Within MACE-MPA-0 (machine-learned potential), rhombohedral MnSbO₃ in R3m, No. 160 (remark: without LO-TO splitting) is found to have a highest-frequency Γ mode without LO–TO splitting of 564 cm⁻¹.
Within SevenNet-l3i5 (machine-learned potential), orthorhombic ZrMoSi₂ in Pmm2, No. 25 (remark: doubtful: it relaxed to a cell whose proportions differ from the given one's by over 8%) is found to have a volume of 16.8 Å3/atom.
Within rev-vdW-DF2, trigonal CoNiAsI in P3m1, No. 156 (on the lattice of CoNiPI) is found to have a ⟨d_NN⟩ of 2.335 Å and an average distance from the As site to its 4 nearest neighbors of 2.296 Å.
Within vdW-DF-C09, theophrastite (H₂NiO₂) (+0.75% biaxial strain in the (0001) plane) is found to have a calculated band gap of 0.83 eV. When H2NiO2 (P-3m1) is measured, the optical gap is 3.7 eV (approximate, p-type, discharged electrode material, optical absorption).
trigonal ordered Ge₀.₃₇₅Si₀.₆₂₅ in P3m1, No. 156 was studied in GGA-PBE, where its a equals 3.927 Å, its cell length c equals 12.97 Å, its calculated density equals 3.435 g cm⁻³, its ⟨d_NN⟩ equals 2.405 Å, its shortest Ge nearest-neighbour distance equals 2.417 Å and its longest Ge–neighbour distance in the first coordination sphere equals 2.445 Å.
Within GGA-PBEsol, trigonal Mg₂ZnO₃ in P3̄m1, No. 164 (+1.5% biaxial strain in the (0001) plane, other dimensions held) is found to have a low-frequency dielectric constant of 15.9.
Within HSE, hexagonal Si₄C₃Ge in P6₃mc, No. 186 (-3% uniaxial strain along [0001]) is found to have a calculated minimum direct band gap of 0.420 eV.
Within HSE06@PBE, Sr6CN2Te in P4/mmm (at 4 GPa) is found to have a calculated minimum direct band gap of 0.784 eV.
In2GaAlO6 in R3 (+1% biaxial strain in the (11-20) plane) was studied in GGA-PBEsol, where its strain energy per atom equals 1.841 meV atom⁻¹ and its average in-plane stress (tensile positive) equals 2.937 GPa.
Within GGA-PBE, Hg4MgSeTe4 in I-4 (-0.75% uniaxial strain along [110]) is found to have a strain energy per atom of 0.152 meV atom⁻¹ and a σ (uniaxial, tension positive) of -0.187 GPa.
cubic Sr₂ZrTiO₆ in Fm3̄m, No. 225 was studied in MACE-MPA-0 (machine-learned potential), where its volume equals 13.5 Å3/atom.
tetragonal HfNbO₄ in I4₁/amd, No. 141 (-0.75% biaxial strain in the (100) plane) was studied in GGA-PBE (remark: doubtful: the average over energy may be far from the value at the Fermi level itself, and can even change the other way), where its average DOS within approximately ±0.4 eV of the Fermi level equals 0.618 states/eV per atom.
Cu3Zn2S5 in I4/mmm was studied in GGA-PBEsol, where its wavenumber of the lowest-lying optical phonon at the Brillouin zone centre (negative if imaginary) equals 54.54 cm⁻¹.
AuCu3-type ThSn₃ in Pm3̄m, No. 221 was studied in GGA-PBEsol, where its wavenumber of the lowest-lying optical phonon at the Brillouin zone centre (negative if imaginary) equals 79.20 cm⁻¹.
Within LDA, NaCl-type potassium iodide is found to have a volume of 39.2 Å3/atom. Experimentally, KI (Fm-3m) has a volume of 43.78 Å³/atom (diffraction).
orthorhombic tetratantalum hafnium pentacarbide in Immm, No. 71 (+1% uniaxial strain along [001], other dimensions held) was studied in MACE-MPA-0 (machine-learned potential), where its strain energy per atom equals 2.273 meV atom⁻¹ and its σ (uniaxial, tension positive) equals 6.334 GPa.
trigonal TiNb₂CN₂ in P3m1, No. 156 (-1.2% uniaxial strain along [11-20]) was studied in r²SCAN, where its a equals 3.078 Å, its cell length c equals 7.730 Å, its calculated density equals 7.218 g cm⁻³, its ⟨d_NN⟩ equals 2.171 Å, its shortest Nb nearest-neighbour distance equals 2.187 Å and its longest Nb–neighbour distance in the first coordination sphere equals 2.234 Å.
monoclinic SbFeO₂F₂ in C2/c, No. 15 (at 4 GPa) was studied in HSE03, where its net magnetization equals 0.00 μ_B/atom.
Within MACE-MPA-0 (machine-learned potential), orthorhombic TiZr₂O₆ in Immm, No. 71 is found to have a volume of 10.8 Å3/atom.
Within PBEsol+D3(BJ), cubic CsRbSnI₆ in F4̄3m, No. 216 (+0.75% uniaxial strain along [111]) is found to have a volume of 39.3 Å3/atom.
hexagonal AlB₅N₆ in P6̄2m, No. 189 was studied in HSE, where its calculated minimum direct band gap equals 4.774 eV.
LaYAl2O6 in Imm2 was studied in GGA-PBE, where its calculated density equals 5.805 g cm⁻³, its ⟨d_NN⟩ equals 1.998 Å, its a equals 5.341 Å, its length of lattice vector b equals 7.552 Å, its cell length c equals 5.358 Å and its average distance from the Y site to its 5 nearest neighbors equals 2.351 Å.
LiScCu2O4 in P4/mmm was studied in GGA-PBEsol (remark: doubtful: it includes the strain energy of another functional's geometry), where its formation enthalpy equals -1.69 eV/atom.
hexagonal zirconium(III) chloride in P6₃/mcm, No. 193 was studied in rev-vdW-DF2, where its calculated band gap equals 0.00 eV.